hexagonal Ta$_2$Al (space group P6$_3$/mmc) by EAM (force field) => lowest optical-branch frequency at the BZ center (negative for an imaginary mode) -119.7 cm⁻¹
tetragonal Co$_5$Al$_4$Ge (space group P4/mmm), +1% [001] uniaxial strain by DFT-PBEsol => lowest optical-branch frequency at the BZ center (negative for an imaginary mode) 89.81 cm⁻¹
tetragonal MgAg$_2$Cu (space group I4/mmm), (110) biaxial strain, ε = -1.2% by DFT-r2SCAN => lowest optical-branch frequency at the BZ center (negative for an imaginary mode) 92.57 cm⁻¹
trigonal RbMoSeO$_6$ (space group P312) by MACE-MPA-0 (machine-learned potential) => lowest optical-branch frequency at the BZ center (negative for an imaginary mode) -63.85 cm⁻¹
tetragonal GdIr$_2$Ga$_2$ (space group I4/mmm) by DFT-PBEsol => lowest optical-branch frequency at the BZ center (negative for an imaginary mode) 75.86 cm⁻¹
monoclinic WAlO$_4$ (space group C2/m), [100]–[010] shear strain: +1.5% by DFT-HSE06 => lowest optical-branch frequency at the BZ center (negative for an imaginary mode) 160.1 cm⁻¹
AlGa3P2Sb2 (space group C2), -2% biaxial strain in the (100) plane by DFT-PBEsol => lowest optical-branch frequency at the BZ center (negative for an imaginary mode) 65.88 cm⁻¹
rhombohedral CsLaSTe (space group R3m) by DFT-r2SCAN => lowest optical-branch frequency at the BZ center (negative for an imaginary mode) 51.44 cm⁻¹, mean electronic dielectric constant ε$_∞$ 5.067, directionally averaged long-wavelength refractive index 2.251, double refraction (n$_e$ − n$_o$) -0.252
MgSnGe2O6 (space group R3) by r2SCAN+rVV10 => lowest optical-branch frequency at the BZ center (negative for an imaginary mode) 110.5 cm⁻¹
RbBiTe2 (space group R-3m) by DFT-PBEsol => lowest optical-branch frequency at the BZ center (negative for an imaginary mode) 54.87 cm⁻¹
tetragonal BaGa$_3$Sn (space group I4mm) by DFT-r2SCAN => lowest optical-branch frequency at the BZ center (negative for an imaginary mode) 61.22 cm⁻¹
rhombohedral GeSc$_2$SeTe$_3$ (space group R3m) by rVV10 => lowest optical-branch frequency at the BZ center (negative for an imaginary mode) 27.18 cm⁻¹
rhombohedral Hf$_2$WAl$_3$ (space group R$\bar{3}$m), +1.5% [0001] uniaxial strain by PET-OMAD-S (machine-learned potential) => lowest optical-branch frequency at the BZ center (negative for an imaginary mode) 91.29 cm⁻¹
orthorhombic rubidium iodate (space group Pmn2$_1$) by DFT-PBEsol => lowest optical-branch frequency at the BZ center (negative for an imaginary mode) 25.94 cm⁻¹
magnetite (Fe3O4) (space group Fd-3m), -3% uniaxial strain along [001] by SevenNet-0 (machine-learned potential) => lowest optical-branch frequency at the BZ center (negative for an imaginary mode) -425.3 cm⁻¹
AlN (space group P42/mnm) by DFT-r2SCAN => lowest optical-branch frequency at the BZ center (negative for an imaginary mode) 129.8 cm⁻¹, directionally averaged lattice thermal conductivity κ$_L$ at 300 K 248.4 W/(m·K), 300 K lattice thermal conductivity (LTC) transverse to the c axis 214.9 W/(m·K), κ$_L$,c(300 K) 315.6 W/(m·K), isotopically pure lattice thermal conductivity κ$_{pure}$ at 300 K, averaged over x, y and z 248.7 W/(m·K) [experiment: AlN (P63mc): thermal conductivity 170 W/(m K) (packaging ceramic), thermal conductivity 285 W/(m K) (295 K); AlN (phase not stated): thermal conductivity 180 W/(m K) (ceramic, sintered with 8% Y2O3, yttrium aluminate second phase)]
tetragonal NbNi$_2$Si$_3$ (space group P$\bar{4}$m2) by HISS => lowest optical-branch frequency at the BZ center (negative for an imaginary mode) 143.7 cm⁻¹
rhombohedral YZnSbS (space group R$\bar{3}$m) by rVV10 => lowest optical-branch frequency at the BZ center (negative for an imaginary mode) 29.60 cm⁻¹
rhombohedral ordered In$_{0.6}$Ga$_{0.2}$Al$_{0.2}$Sb (space group R3m), [0001]–[1$\bar{1}$00] shear strain: +1.5% by DFT-r2SCAN => lowest optical-branch frequency at the BZ center (negative for an imaginary mode) 28.14 cm⁻¹
cubic ZrCoNiZn (space group F$\bar{4}$3m) by PET-OMat-S (machine-learned potential) => lowest optical-branch frequency at the BZ center (negative for an imaginary mode) 155.3 cm⁻¹
wurtzite magnesium telluride, (0001) biaxial strain, ε = +1.5% by DFT-PBEsol => lowest optical-branch frequency at the BZ center (negative for an imaginary mode) 37.76 cm⁻¹, directionally averaged lattice thermal conductivity κ$_L$ at 300 K 9.466 W/(m·K), 300 K lattice thermal conductivity (LTC) transverse to the c axis 9.035 W/(m·K), κ$_L$,c(300 K) 10.33 W/(m·K), isotopically pure lattice thermal conductivity κ$_{pure}$ at 300 K, averaged over x, y and z 9.751 W/(m·K)
rhombohedral Rh$_2$Cu$_3$ (space group R$\bar{3}$m), (0001) biaxial strain, ε = +1.5% by DFT-r2SCAN => lowest optical-branch frequency at the BZ center (negative for an imaginary mode) 72.00 cm⁻¹
InGaP2 (space group Cmmm), at 6 GPa by DFT-PBEsol => lowest optical-branch frequency at the BZ center (negative for an imaginary mode) -34.38 cm⁻¹
orthorhombic BaO$_3$ (space group Aea2), at p = 5 GPa by r2SCAN+D3(BJ) => lowest optical-branch frequency at the BZ center (negative for an imaginary mode) -45.66 cm⁻¹, mean electronic dielectric constant ε$_∞$ 3.132, directionally averaged long-wavelength refractive index 1.770
BeAg₂GeTe₃Se (space group P1), biaxial ε∥ = -1.5%, (001) plane by DFT-r2SCAN => lowest optical-branch frequency at the BZ center (negative for an imaginary mode) 28.64 cm⁻¹
WPdPt (space group Cmcm), on the lattice of WPdNi by PET-OMat-S (machine-learned potential) => lowest optical-branch frequency at the BZ center (negative for an imaginary mode) 92.14 cm⁻¹
monoclinic MgGaTlSe$_2$Te$_2$ (space group C2) by DFT-PBEsol => lowest optical-branch frequency at the BZ center (negative for an imaginary mode) 47.35 cm⁻¹
omega-phase titanium, -0.75% [0001] uniaxial strain by PET-MAD-S 1.6 (machine-learned potential) => lowest optical-branch frequency at the BZ center (negative for an imaginary mode) 150.9 cm⁻¹
tetragonal ordered AlP$_{0.5}$As$_{0.5}$ (space group P$\bar{4}$m2), at p = 4 GPa by DFT-PBEsol => lowest optical-branch frequency at the BZ center (negative for an imaginary mode) 101.9 cm⁻¹, directionally averaged lattice thermal conductivity κ$_L$ at 300 K 47.81 W/(m·K), 300 K lattice thermal conductivity (LTC) transverse to the c axis 49.34 W/(m·K), κ$_L$,c(300 K) 44.76 W/(m·K), isotopically pure lattice thermal conductivity κ$_{pure}$ at 300 K, averaged over x, y and z 47.81 W/(m·K)
tetragonal YHf$_2$N$_3$ (space group I4/mmm) by DFT-r2SCAN => lowest optical-branch frequency at the BZ center (negative for an imaginary mode) 129.3 cm⁻¹
cubic calcium zirconium hexafluoride (space group Fm$\bar{3}$m) by DFT (LDA) => lowest optical-branch frequency at the BZ center (negative for an imaginary mode) 18.57 cm⁻¹, mean electronic dielectric constant ε$_∞$ 2.020, directionally averaged long-wavelength refractive index 1.421, double refraction (n$_e$ − n$_o$) 0.000
tetragonal NbZn$_2$Ga (space group P4/mmm) by BEEF-vdW => lowest optical-branch frequency at the BZ center (negative for an imaginary mode) 142.0 cm⁻¹